Calculated properties

[r²SCAN+rVV10] RbWOBr4 (C2, monoclinic): largest atomic magnetic moment = 0.31 Bohr magnetons, net magnetization = 0.00 T, FM stabilisation energy against the most favourable competing order = -2 meV per magnetic atom
[the study of adsorption in HSE06+D4 (starting from r²SCAN's structures)] Nd3FeO6 (Cmc21), (110) surface: adsorption energy E_ads of OH calculated using HSE06 with the D4 dispersion correction = 0.35 eV
[HSE06, as a correction to r²SCAN+rVV10] (010) In2AlAsSe3 surface (Cm, monoclinic): IP_HSE06 = 5.81 eV, electron affinity χ of the lowest-energy surface calculated with HSE06 = 4.30 eV
[r²SCAN+U] orthorhombic CrVO4 (Cmcm): V/N = 11.5 Å³ per atom [experimental value: volume = 11.38 Å³/atom (diffraction)]
[r2SCAN] Ta6V3Ni3C2 (Imm2): theoretical VBM–CBM gap = 0.00 eV
[derived from HSE06, and from the study of doping limits (r²SCAN, against HSE06's band edges)] stannic sulfide (Fd-3m, cubic): separation of the n-type and p-type Fermi-level pinning energies = 2.26 eV
[r2SCAN] ScSF (Cmcm, orthorhombic): E_form = -3.06 eV per atom
[r2SCAN] (11-21) CuIr2O6 surface (P321, trigonal): E_surf = 1.47 J/m²
[r2SCAN] Zr15WO32 (P1), (03-2) surface: E_surf = 1.28 J/m²
[r2SCAN] La2OSeF2 (R-3m, rhombohedral): ρ = 6.14 g/cm3, decomposition energy (negative if stable) = 16 meV atom⁻¹, cohesion energy = 6.25 eV per atom
[HSE06] Cd4ZnSe5 (I-4), neutral Se vacancy: net magnetic moment of the vacancy supercell relative to the pristine supercell = 0.00 Bohr magnetons
[r²SCAN+rVV10] TlAlS (P31m, trigonal): V/N = 23.4 Å³ per atom
[PBEsol] B11 TiAu (P4/nmm): bulk modulus = 163 GPa
[HSE06] Al2WO6 (P-31m, trigonal): theoretical Eg (direct) = 4.36 eV, theoretical electronic band gap Eg with SOC included = 3.81 eV, ρ = 6.67 g/cm3, decomposition energy (negative if stable) = 71 meV atom⁻¹
[r2SCAN] LiEu4B3N6 (Im-3m), neutral N vacancy: net magnetic moment of the vacancy supercell relative to the pristine supercell = 1 Bohr magnetons
[r²SCAN+rVV10] LuBi2O4Br (P4/mmm, tetragonal): V/N = 16.9 Å³ per atom [experimental value: volume = 16.82 Å³/atom (diffraction)]
[r²SCAN+U+rVV10] Na2CuF4 (P21/c) (remark: the magnetic order is undecided): total magnetic moment per atom = 0.14 μB/atom
[r²SCAN+rVV10] ZrFeP (Pnma, orthorhombic): bulk modulus = 162 GPa
[r2SCAN] B20 CoSi (P213), (210) surface, no spin: E_surf = 2.29 J/m²
[DD-r²SCANH with spin-orbit coupling] GeO (P212121): theoretical VBM–CBM gap = 1.96 eV
[r²SCAN+rVV10] Y5Ge3 (P63/mcm), (0001) surface: work function = 2.43 eV
[r2SCAN] Ti4TaAl3 (I4/mcm, tetragonal): total magnetic moment per atom = 0.00 μB/atom
[r2SCAN] LiGeAsTe (Pca21, orthorhombic): ρ = 4.43 g/cm3, decomposition energy (negative if stable) = 57 meV atom⁻¹, cohesion energy = 3.08 eV per atom
[r2SCAN] (021) Sr2Ni9Ge surface (Cmmm, orthorhombic): E_surf = 1.50 J/m²
[HSE06] Li2Mn3I8 (R-3m): theoretical VBM–CBM gap = 3.69 eV
[r²SCAN+rVV10] InGaTe3 (Cc): bulk modulus = 28 GPa
[LDA] BaAg2 (Imma): total magnetic moment per atom = 0.00 μB/atom
[PBEsol] HfTi3N4 (Cmmm, orthorhombic): V/N = 9.9 Å³ per atom
[r²SCAN+U] Fe7Tc(PO4)8 (Pm): E_form = -2.17 eV per atom
[RPBE] (0001) TbPt2Cu3 surface (P6/mmm, hexagonal): DFT-RPBE CO adsorption energy = -1.22 eV
[r²SCAN+rVV10] TlLa4Te3 (I4/mmm, tetragonal): V/N = 34.1 Å³ per atom
[r2SCAN] Tl2Au2P2Se6 (C2/m, monoclinic): E_form = -0.28 eV per atom